Computed values

Bi2TaNbO8 (bismuth tantalum niobium oxide) (Pm, no. 6), +3% uniaxial strain parallel to [100]
functional: DFT-PBEsol
lattice constant a: 4.697 Å
lattice constant b: 3.216 Å
lattice constant c: 11.33 Å
density: 7.958 g/cm³
mean distance to the nearest neighbour: 2.038 Å
shortest distance from Ta to its first shell of neighbours: 1.899 Å

Si3GeSn2 (Imm2, no. 44)
functional: DFT (r2SCAN)
lattice constant a: 4.137 Å
lattice constant b: 12.42 Å
lattice constant c: 5.866 Å
density: 4.345 g/cm³
mean distance to the nearest neighbour: 2.474 Å

MgLa2O4 (magnesium lanthanum oxide) (I4/mmm, no. 139), +0.8% uniaxial strain parallel to [110]
functional: DFT-PBE
mean transverse strain: -0.196 %

CoCl2 (cobalt chloride) (I-42d, no. 122)
functional: DFT-PBE
remark: not the ground state
magnetic moment: 1.0 μB per atom

CoMnCSe (Pmn21)
functional: MACE-MPA-0 (machine-learned potential)
volume: 12 Å³ per atom

alpha-Ti, under biaxial strain of -0.8% in the (0001) plane
functional: GFN1-xTB (tight binding)
energy relative to the unstrained cell: 1.638 meV/atom
mean in-plane stress, positive in tension: -2.206 GPa

Ge2ZrHfO6 (Amm2, no. 38), keeping the Ge2ZrTiO6 lattice
functional: DFT (r2SCAN)
electron effective mass: 0.53 electron masses

InGaAs2 (indium gallium arsenide) (R-3m, no. 166), under biaxial strain of +0.8% in the (0001) plane
functional: PET-OMat-S (machine-learned potential)
volume: 22 Å³ per atom

Cs3RbCl4 (cesium rubidium chloride) (Cmmm, no. 65), under biaxial strain of +1% in the (001) plane
functional: HSE06@PBE
calculated band gap: 6.1 eV

rock salt MgO, -3% uniaxial strain parallel to [111]
functional: DFT (LDA)
volume: 9 Å³ per atom
experimental value: unstrained MgO (Fm-3m): volume 9.34 Å³/atom (diffraction)

Ge6SeTe5 (Cm, no. 8), under biaxial strain of +1% in the (001) plane
functional: DFT (LDA)
hole mass (harmonic mean over directions): 0.166 m_e
energy relative to the unstrained cell: 1.157 meV/atom
mean in-plane stress, positive in tension: 0.729 GPa

NaSn2As2 (sodium tin arsenide) (R-3m, no. 166), 3 GPa
functional: DFT (LDA)
density of states within about 0.2 eV of the Fermi level: 0.318 states/eV per atom

Mg3Cd intermetallic (Pm-3m, no. 221)
functional: DFT-PBEsol
volume: 21 Å³ per atom

Pr3ZnC (Pm-3m)
functional: SevenNet-l3i5 (machine-learned potential)
shear modulus (Hill average): 29.85 GPa
Young's modulus (Hill average): 78.80 GPa
elastic constant C11: 135.3 GPa
elastic constant C12: 41.74 GPa
elastic constant C44: 21.92 GPa
Poisson's ratio (Hill average): 0.320

PbCaZr2O6 (lead calcium zirconium oxide) (P4/mmm, no. 123)
functional: DFT (r2SCAN)
volume: 14 Å³ per atom

Hg6ZnSeTe6 (R3m, no. 160), under biaxial strain of -1% in the (0001) plane
functional: PET-OMAD-S (machine-learned potential)
energy relative to the unstrained cell: 1.476 meV/atom
mean in-plane stress, positive in tension: -0.715 GPa

AuPb2Sn2 intermetallic (Ccc2, no. 37), under biaxial strain of -1% in the (001) plane
functional: DFT (r2SCAN)
volume: 27 Å³ per atom

δ-AuSn
functional: DFT-PBEsol
elastic constant C13: 66.21 GPa
elastic constant C33: 170.6 GPa
elastic constant C44: 28.90 GPa

PbFI, sheet, +0.75% biaxial strain in its plane
functional: DFT-PBEsol
ionization energy: 6.6 eV

Fe2Pt3Ni3 (P4mm)
functional: EAM (force field)
volume: 12 Å³ per atom

Sn6SSe3Te2 (C2/m, no. 12), under biaxial strain of +1.2% in the (001) plane
functional: PET-OMat-S (machine-learned potential)
energy relative to the unstrained cell: 1.571 meV/atom
mean in-plane stress, positive in tension: 0.720 GPa

In4Al2As5Sb (Cm)
functional: DFT (r2SCAN)
hole mass (harmonic mean over directions): 0.114 m_e

BAl2N3 (P3m1, no. 156)
functional: MACE-MPA-0 (machine-learned potential)
elastic constant C44: 95.03 GPa
Poisson's ratio (Hill average): 0.308
Vickers hardness (empirical estimate): 14.44 GPa
longitudinal speed of sound in a polycrystal: 10.30 km/s
transverse speed of sound in a polycrystal: 5.423 km/s
elastic Debye temperature: 865.0 K

Pb2SnNb3O9 (lead tin niobium oxide) (P-3m1, no. 164), -1% uniaxial strain parallel to [11-20]
functional: DFT-PBEsol
volume: 13 Å³ per atom

HfSi3C4 (R3m)
functional: GFN1-xTB (tight binding)
remark: doubtful: the cell is unstable against strain in DFT
elastic constant C44: 10.43 GPa
Poisson's ratio (Hill average): 0.369

Al2NP (P-6m2, no. 187)
functional: PBE+D3(BJ)
lattice constant a: 3.604 Å
lattice constant c: 6.836 Å
density: 2.137 g/cm³
mean distance to the nearest neighbour: 2.081 Å

Li2BiVS6 (lithium bismuth vanadium sulfide) (R-3, no. 148)
functional: DFT-PBEsol
density: 4.034 g/cm³
mean distance to the nearest neighbour: 2.361 Å
lattice constant a: 6.271 Å
lattice constant c: 16.90 Å
mean distance from the V site to its 6 nearest neighbours: 2.308 Å

WSSe, ultrathin sheet
functional: DFT (r2SCAN)
remark: doubtful
electron affinity: 4.2 eV

TiOsSb (titanium osmium antimonide) (P31m, no. 157)
functional: MACE-MPA-0 (machine-learned potential)
shear modulus (Hill average): 37.83 GPa
Young's modulus (Hill average): 104.2 GPa
Poisson's ratio (Hill average): 0.378
longitudinal speed of sound in a polycrystal: 4.196 km/s
transverse speed of sound in a polycrystal: 1.861 km/s
elastic Debye temperature: 237.6 K

AgAlZr2O6 (silver aluminum zirconium oxide) (Pmm2, no. 25), 5 GPa
functional: HSE06@PBE
calculated band gap: 3.2 eV

NbRuN2 (niobium ruthenium nitride) (P-6, no. 174), 3 GPa
functional: vdW-DF
density of states within about 0.4 eV of the Fermi level: 0.617 states/eV per atom

zinc blende GaSb (F-43m, no. 216)
functional: DFT (r2SCAN)
calculated band gap: 0.4 eV
experimental value: band gap 0.7 eV (cubic, 300 K)